Simulation summary

## SrNiPb2 (space group Cmcm), at 4.5 GPa
DFT (r2SCAN) results
lattice constant a: 4.627 Å
lattice constant b: 18.43 Å
lattice constant c: 4.657 Å
density: 9.376 g/cm³
mean distance to the nearest neighbour: 2.764 Å
shortest distance from Sr to its first shell of neighbours: 3.462 Å

## SnGaZr4C2 (space group #187)
DFT (r2SCAN) results
lattice constant a: 3.357 Å
lattice constant c: 14.38 Å
density: 6.832 g/cm³
mean distance to the nearest neighbour: 2.491 Å

## NbSn2S2Se4 (space group P3m1), +1.2% biaxial strain in the (0001) plane
r2SCAN+D3(BJ) results
lattice constant a: 3.646 Å
lattice constant c: 18.81 Å
density: 5.446 g/cm³
mean distance to the nearest neighbour: 2.668 Å
shortest distance from Se to its first shell of neighbours: 2.716 Å
longest distance from Se to its first shell of neighbours: 3.456 Å

## Pd10VTa (space group #12)
DFT (r2SCAN) results
lattice constant a: 7.871 Å
lattice constant b: 7.871 Å
lattice constant c: 6.134 Å
density: 11.96 g/cm³
mean distance to the nearest neighbour: 2.720 Å
β of the conventional cell: 108.7 °

## NiFeRh2Zr8 (space group #90), (001)-plane biaxial strain: -2.25%
DFT (r2SCAN) results
lattice constant a: 6.274 Å
lattice constant c: 11.44 Å
density: 7.743 g/cm³
mean distance to the nearest neighbour: 2.715 Å
shortest distance from Rh to its first shell of neighbours: 2.707 Å
longest distance from Rh to its first shell of neighbours: 2.940 Å

## W3MoS6Se2 (space group P3m1)
rVV10 results
lattice constant a: 3.247 Å
lattice constant c: 25.30 Å
density: 7.173 g/cm³
mean distance to the nearest neighbour: 2.462 Å

## CdAg2GeS3Te (space group #8)
hybrid DFT (HSE06) results
lattice constant a: 8.327 Å
lattice constant b: 8.060 Å
lattice constant c: 7.247 Å
density: 5.142 g/cm³
mean distance to the nearest neighbour: 2.401 Å

## Ag5ScAs (space group #123), (001)-plane biaxial strain: +1%
DFT (r2SCAN) results
lattice constant a: 4.321 Å
lattice constant c: 7.267 Å
density: 8.068 g/cm³
mean distance to the nearest neighbour: 2.779 Å
shortest distance from Sc to its first shell of neighbours: 2.935 Å
longest distance from Sc to its first shell of neighbours: 3.055 Å

## TiAl2 (space group I41/amd), -1.5% biaxial strain in the (001) plane
DFT (r2SCAN) results
lattice constant a: 3.890 Å
lattice constant c: 24.35 Å
density: 3.672 g/cm³
mean distance to the nearest neighbour: 2.714 Å
shortest distance from Ti to its first shell of neighbours: 2.716 Å
longest distance from Ti to its first shell of neighbours: 3.005 Å
lab value: unstrained TiAl2 (I41/amd): density = 3.512 g/cm³ (X-ray density); unstrained TiAl2 (r-TiAl2, HfGa2 type, I41/amd): a = 3.971, c = 24.313 Å

## Sc2GaN3 (space group #63), (100)-plane biaxial strain: +3%
DFT (r2SCAN) results
lattice constant a: 3.450 Å
lattice constant b: 19.57 Å
lattice constant c: 4.638 Å
density: 4.277 g/cm³
mean distance to the nearest neighbour: 2.034 Å
shortest distance from Ga to its first shell of neighbours: 1.936 Å

## Sn2CdBa2O7 (space group #139), at a pressure of 10 GPa
hybrid DFT (HSE06) results
lattice constant a: 4.005 Å
lattice constant c: 20.71 Å
density: 7.365 g/cm³
mean distance to the nearest neighbour: 2.149 Å
mean distance from the Cd site to its 12 nearest neighbours: 2.773 Å

## Pt3CoGeSi3 (space group #6)
DFT (r2SCAN) results
lattice constant a: 5.420 Å
lattice constant b: 3.560 Å
lattice constant c: 6.010 Å
density: 11.47 g/cm³
mean distance to the nearest neighbour: 2.362 Å
β of the conventional cell: 90.10 °

## Mg4SSe2Te (space group #21), uniaxially strained by -1.6% along [001]
DFT (r2SCAN) results
lattice constant a: 6.021 Å
lattice constant b: 18.16 Å
lattice constant c: 11.77 Å
density: 3.212 g/cm³
mean distance to the nearest neighbour: 2.536 Å
shortest distance from S to its first shell of neighbours: 2.467 Å

## Mn3B4 (space group Immm), -0.8% biaxial strain in the (100) plane
DFT (PBEsol) results
lattice constant a: 2.952 Å
lattice constant b: 2.915 Å
lattice constant c: 12.53 Å
density: 6.407 g/cm³
mean distance to the nearest neighbour: 1.900 Å
shortest distance from B to its first shell of neighbours: 1.695 Å
lab value: Mn3B4 (Immm): a = 2.96, b = 3.032, c = 12.86 Å (diffraction, on the paper's own axes); unstrained Mn3B4 (Immm): density = 6.12 g/cm³

## SnPb4Se2Te3 (space group #44)
DFT (r2SCAN) results
lattice constant a: 4.487 Å
lattice constant b: 6.397 Å
lattice constant c: 22.50 Å
density: 7.651 g/cm³
mean distance to the nearest neighbour: 3.118 Å

## Ga3Mn2 (space group #164), FM state
DFT (PBEsol) results
lattice constant a: 4.108 Å
lattice constant c: 4.938 Å
density: 7.343 g/cm³
mean distance to the nearest neighbour: 2.439 Å